formula & space group & case & lab value & functional & result \\
\hline
Ni6In2BiSb & Pmm2 & - & - & SevenNet-l3i5 (machine-learned potential) & E$_f$ -0.04 eV/atom \\
MgO$_3$Zn$_2$ & P31m & - & MgO3Zn2 (alloy, P63mc): band gap 3.99 eV (film, optical transmission) & revPBE & computed widest DOS gap near the Fermi level E$_F$ 1.610 eV; computed electronic gap between occupied and empty levels 1.610 eV \\
monoclinic NaOH & P21/m & - & - & PBEsol & lattice parameter a 3.403 Å; length of lattice vector b 3.373 Å; lattice parameter c 5.664 Å \\
L12 AuCu$_3$ (111) & Pm$\bar{3}$m & d$_{slab}$ = 8.6 Å & - & LDA & vacuum work function 5.18 eV \\